- cristobalite-type BPO4: r2SCAN+rVV10 mean atomic volume 10.3 Å3/atom; vs experimental value: volume 10.38 Å³/atom (diffraction)
- Cs2NiSe6 (C2/m): r2SCAN+rVV10 mean atomic volume 30.9 Å3/atom